Computed values

Calculations on Ni(NH3)2C2O4 (No. 15) with r²SCAN+rVV10 yield a cell volume per atom of 9.8 Å3/atom. In the lab, it shows a volume of 10.17 Å³/atom (293 K, diffraction). Calculations on NiTeO3 (No. 62) with r²SCAN+U yield a theoretical minimum direct band gap of 2.93 eV. With r²SCAN, we obtain for α-SrSi2 a shear modulus μ of 35 GPa and a Young's modulus (Y) of 89 GPa. With r²SCAN, we obtain for CeY4S7 (No. 8) a K0 of 77 GPa. With r²SCAN, we obtain for the (011) surface of TiCu3 (Pmmn) a specific surface energy of 2.01 J m⁻². Calculations on Ca3In2As4 (No. 58) with r²SCAN+rVV10 yield a cell volume per atom of 25.5 Å3/atom. Calculations on the (1-10) facet of CaAsP2 (No. 2) with r²SCAN yield a specific surface energy of 0.59 J m⁻². Calculations on tetragonal spinel LiMn2O4 with r²SCAN yield a net spin moment of 0.00 Bohr magnetons per atom. Calculations on the (10-11) facet of MnOs3 (No. 194) with r²SCAN yield an E_vac − EF of 4.56 eV. With spin-polarised G₀W₀@HSE06 (with r²SCAN+U's spin-orbit coupling added), we obtain for VP2O7 (No. 4) an energy separation between spin-up and spin-down conduction band minima from one-shot GW on HSE06 with spin-orbit interaction of 0.63 eV, a fundamental gap from one-shot GW on top of HSE06 including spin–orbit effects of 3.72 eV and an E(lowest empty d) − E_CBM (G₀W₀/HSE06 + SOC) of 0.00 eV. With r²SCAN, we obtain for La2InGe2 (No. 127) a formation energy from the elements of -0.87 eV/atom. Calculations on Cu3AsTe4 (No. 121) with r²SCAN yield a cell volume per atom of 26.5 Å3/atom. Calculations on La3BiO6 (P21/m) with HSE06 yield a theoretical minimum direct band gap of 4.21 eV. With r²SCAN+U, we obtain for MnCr2O4 (Fd-3m) a theoretical minimum direct band gap of 2.93 eV. As measured, it has a band gap of 2.5 eV (single crystal, 10 K, optical conductivity onset from reflectivity). With r²SCAN, we obtain for Ti10GeSb6 (P-31m) a shear modulus μ of 66 GPa and a Young's modulus (Y) of 167 GPa. With r²SCAN, we obtain for Cu2HgGeSeS3 (No. 8) a K0 of 73 GPa.